{"compound": "wurtzite GaN", "space_group": "P63mc", "system": "-2.25% biaxial strain in the (0001) plane, other dimensions held", "measured": "unstrained GaN (P63mc): band gap = 3.5 eV (bulk)", "method": "HSE06@PBE", "computed smallest direct gap [eV]": 3.465}
{"compound": "PdZnF6", "space_group": "R-3", "method": "GGA-PBEsol", "elastic constant C33 [GPa]": 93.19, "elastic constant C44 [GPa]": 44.06, "Poisson's ratio (Hill average)": 0.219, "longitudinal speed of sound in a polycrystal [km/s]": 3.939, "transverse speed of sound in a polycrystal [km/s]": 2.362, "elastic Debye temperature [K]": 338.4}
{"compound": "B2 CoAl", "space_group": "Pm-3m", "method": "GGA-PBE", "density of states within about 0.4 eV of the Fermi level [states/eV per atom]": 0.419}
{"compound": "B3 zinc monoxide", "measured": "ZnO (P63mc): shear modulus = 45.5 GPa (298 K, isotropic average from single-crystal elastic constants), Young's modulus = 120 GPa (303 K); ZnO (wurtzite, P63mc): hole mass = 0.59 m_e", "method": "GGA-PBEsol", "hole mass (harmonic mean over directions) [m_e]": 0.328, "shear modulus (Hill average) [GPa]": 39.57, "Young's modulus (Hill average) [GPa]": 108.8, "elastic constant C11 [GPa]": 170.6, "elastic constant C12 [GPa]": 132.4}
{"compound": "hcp elemental magnesium", "space_group": "P6₃/mmc", "measured": "resistivity = 4.48 μΩ cm (hcp, in the basal plane, 298 K), resistivity = 3.77 μΩ cm (single crystal, along c, 291 K), electron–phonon coupling constant = 0.35 (recommended thermodynamic lambda)", "method": "r²SCAN", "lowest optical phonon at the zone centre (negative if imaginary) [cm⁻¹]": 134.2, "resistivity from phonons at 300 K (in the basal plane) [μΩ cm]": 4.395, "resistivity from phonons at 300 K (along c) [μΩ cm]": 3.726, "electron-phonon coupling constant λ": 0.230, "electrons' mean free path at 300 K [nm]": 26.88}
{"compound": "Cu₃Pt", "space_group": "Pm3̄m", "method": "GGA-PBEsol", "volume [Å³ per atom]": 12}
{"compound": "Al₂RhTi", "space_group": "P4/mmm", "method": "MACE-MPA-0 (machine-learned potential)", "remark": "without LO-TO splitting", "highest zone-center phonon [cm⁻¹]": 336}
{"compound": "NiAs-type CuSn", "system": "(0001) in-plane biaxial strain of +2.4%, no out-of-plane cell relaxation", "method": "SevenNet-l3i5 (machine-learned potential)", "energy relative to the unstrained cell [meV/atom]": 10.73, "mean in-plane stress, positive in tension [GPa]": 3.484}
{"compound": "B2 ZnAu", "space_group": "Pm3̄m", "system": "+1% [111] uniaxial strain", "method": "GGA-PBEsol", "density of states within about 0.2 eV of the Fermi level [states/eV per atom]": 0.234, "mean Fermi velocity [10⁵ m/s]": 15.15, "Drude plasma energy (mean over directions) [eV]": 9.493, "Drude plasma energy (in the basal plane) [eV]": 9.482, "Drude plasma energy (along c) [eV]": 9.515, "resistivity times mean free path, ρλ (mean over directions) [10⁻¹⁶ Ω m²]": 8.114}
{"compound": "ZnTe", "space_group": "F-43m", "measured": "volume = 28.22 Å³/atom (diffraction)", "method": "GGA-PBEsol", "volume [Å³ per atom]": 28}
{"compound": "SrCd2As2", "space_group": "P-3m1", "method": "GGA-PBEsol", "formation energy [eV per atom]": -0.6}
{"compound": "A15 Nb₃Sb", "method": "GGA-PBE", "formation energy [eV per atom]": -0.3}
{"compound": "3C-SiC", "space_group": "F-43m", "system": "-2% uniaxial strain along [110]", "measured": "unstrained SiC (3C, F-43m): smallest direct gap = 6.0 eV (298 K)", "method": "GW (G₀W₀@PBE)", "computed smallest direct gap [eV]": 5.409}
{"compound": "rubidium silicofluoride", "space_group": "Fm3̄m", "method": "GGA-PBEsol", "Poisson's ratio (Hill average)": 0.312, "longitudinal speed of sound in a polycrystal [km/s]": 3.052, "transverse speed of sound in a polycrystal [km/s]": 1.596, "elastic Debye temperature [K]": 209.0}
{"compound": "NiSi2", "space_group": "Fm-3m", "system": "at 10 GPa", "measured": "NiSi2 (Fm-3m) at ambient pressure: volume = 13.17 Å³/atom (diffraction)", "method": "GGA-PBEsol", "volume [Å³ per atom]": 12}
{"compound": "NbCu", "space_group": "P63/mmc", "method": "MACE-MPA-0 (machine-learned potential)", "remark": "without LO-TO splitting", "highest zone-center phonon [cm⁻¹]": 298}